First-principles data

* calcium diantimonide (CaSb₂) (P2₁/m, #11): r2SCAN+rVV10 states at Fermi level with spin-orbit coupling 0.20 per eV per atom
* Hf₃NiIr₂ZnGa₂ (Amm2, #38): r²SCAN bulk modulus 174 GPa
* Rb₂ZnSnBr₆ (R3̄, #148): r2SCAN+rVV10 electron density of states mass 0.64 m_e, effective density of conduction states at 300 K 1.3e+19 per cm³, distance to the next conduction band 2.18 eV, hole mass 0.68 m_e, hole density of states mass 2.3 m_e, effective density of valence states at 300 K 8.8e+19 per cm³
* triiron silicide (Fe₃Si) (P6₃/mmc, #194): r²SCAN plasma frequency 4.67 eV, rms Fermi velocity 4.18 ×10⁵ m/s, resistivity times mean free path 11.5 ×10⁻¹⁶ Ω m², lowest plasma frequency 4.07 eV, highest plasma frequency 5.68 eV, resistivity times mean free path along best axis 8.23 ×10⁻¹⁶ Ω m²
* Y₅Co₅Ga (Cmcm, #63): r²SCAN volume 19.8 Å³ per atom [measured: volume = 19.80 Å³/atom (diffraction)]
* C₁₂H₆F₂N₂O₂ (P1̄, #2): r2SCAN+rVV10 hole mass (at 2° from b) 1.6 m_e, hole mass (at 4° from a) 11 m_e
* NaCaMnH₆ (F4̄3m, #216): r²SCAN energy above hull 10 meV/atom, cohesive energy 2.60 eV/atom, density 2.27 g/cm³
* Y₆SiTe₅ (C2/m, #12): r2SCAN+rVV10 mean Bader charge (Y) 1.65 e, mean Bader charge (Si) -2.44 e, mean Bader charge (Te) -1.50 e
* Yb₃P₂S₈ (P3̄m1, #164): r2SCAN+rVV10 permittivity at 633 nm (ε1) 4.6, permittivity at 633 nm (ε2) 1.8
* Y3InC (Pm-3m): r²SCAN elastic constant (C11) 183 GPa, elastic constant (C12) 33.3 GPa, elastic constant (C44) 67.1 GPa
* CsSi3As3 (Pbam): r2SCAN+rVV10 band centre from the valence band top (filled shells, As 4p) -2.63 eV
* Cr₄(P₄O₁₃)(PO₄)(P₂O₇) (P1̄, #2): HSE06 sizes of the largest moments within atomic spheres (Cr) 2.37 μB